{"formula": "Pb2SnV6O18", "sg": "R3m", "xc": "PBE+U", "enthalpy of formation [eV atom⁻¹]": -2.18}
{"formula": "AuGaSSe", "case": "sheet", "xc": "PW91", "calculated E_gap [eV]": 0.00}
{"formula": "WNi2Al", "sg": "Fm-3m", "xc": "r²SCAN", "elastic stiffness constant C44 [GPa]": 118.1, "ν (Hill average)": 0.383}
{"formula": "CuAlTe2", "sg": "P3m1", "case": "-3% biaxial strain in the (0001) plane, other dimensions held", "experiment": "unstrained CuAlTe2 (I-42d): band gap 2.06 eV", "xc": "GGA-PBE", "calculated E_gap [eV]": 0.00}
{"formula": "α-LaB3O6", "xc": "HSE06@PBE", "calculated E_gap [eV]": 7.98}
{"formula": "Cd5S3SeTe", "sg": "Imm2", "xc": "HSE06+D3(BJ)", "calculated E_gap [eV]": 1.32}
{"formula": "BaSr2VAs3", "sg": "Cmce", "xc": "GGA-PBE", "cell parameter a [Å]": 19.46, "cell parameter along the b axis [Å]": 6.770, "unit cell dimension c [Å]": 12.97}
{"formula": "LaYSc2O6", "sg": "P-3m1", "case": "shear strain of +1.8% between the [11-20] and [0001] directions", "xc": "GGA-PBEsol", "strain energy [meV/atom]": 1.164, "shear stress component [GPa]": 1.476}
{"formula": "MgSnO2", "sg": "P21/m", "case": "+1% uniaxial deformation along [010]", "xc": "LAK", "direction-averaged hole mass m_h (harmonic mean) [m_0]": 1.549}
{"formula": "Ge4SSeTe2", "sg": "C2/m", "xc": "DFT-LDA", "volume [Å³/atom]": 22.2}
{"formula": "Co7Zn5C3", "sg": "Pmma", "xc": "GGA-PBE", "total magnetic moment per atom [Bohr magnetons per atom]": 0.01}
{"formula": "LuTlTe2", "sg": "I4/mcm", "xc": "PET-MAD-S 1.6 (machine-learned potential)", "remark": "without LO-TO splitting", "ω_max(Γ) [cm-1]": 161}
{"formula": "WSnSe4", "sg": "P-6m2", "xc": "GGA-PBE", "calculated E_gap [eV]": 0.00}
{"formula": "graphite (C)", "sg": "P63/mmc", "experiment": "volume 8.82 Å³/atom (diffraction)", "xc": "vdW-DF", "volume [Å³/atom]": 9.3}
{"formula": "Ag2Ta4O11", "sg": "R-3c", "xc": "r²SCAN", "direction-averaged hole mass m_h (harmonic mean) [m_0]": 2.066}
{"formula": "Sn2CSi5", "sg": "Cmm2", "case": "at 4 gigapascals", "xc": "DFT-LDA", "volume [Å³/atom]": 19.2}
{"formula": "GeSi6C6Sn", "sg": "R3m", "case": "+2% uniaxial deformation along [11-20]", "xc": "GGA-PBE", "mean lateral strain ε_lat [%]": -0.388}
{"formula": "NaYC2O6", "sg": "C2", "case": "-0.8% uniaxial deformation along [100]", "xc": "GGA-PBE", "longest Na bond length in the first coordination shell [Å]": 2.606, "mean lateral strain ε_lat [%]": 0.189}
{"formula": "Cs2PbO3", "sg": "Cmcm", "xc": "GGA-PBEsol", "calculated direct band gap [eV]": 1.645}
{"formula": "K4Au6S5", "sg": "P31m", "xc": "PET-OMat-S (machine-learned potential)", "enthalpy of formation [eV atom⁻¹]": -0.67}
{"formula": "Ta2VC2Si", "sg": "I4mm", "case": "with the lattice vectors of Ta2NbC2Si", "xc": "GGA-PBEsol", "DOS near E_F (about ±0.2 eV) [states/eV per atom]": 0.397, "direction-averaged Drude plasma frequency [eV]": 2.394, "in-plane Drude plasma frequency [eV]": 2.875, "orientationally averaged ρλ figure of merit [10⁻¹⁶ Ω m²]": 27.98, "bulk resistivity × MFP, basal plane [10⁻¹⁶ Ω m²]": 19.64}
{"formula": "Sc2CrPdSi3", "sg": "Pnma", "xc": "GGA-PBE", "volume [Å³/atom]": 16.3}
{"formula": "Zn2STe", "sg": "R3m", "case": "+1.6% biaxial strain in the (0001) plane, other dimensions held", "xc": "HSE06@PBE", "calculated direct band gap [eV]": 1.124}
{"formula": "WSe2", "case": "isolated sheet", "xc": "rev-vdW-DF2", "remark": "without LO-TO splitting", "ω_max(Γ) [cm-1]": 302}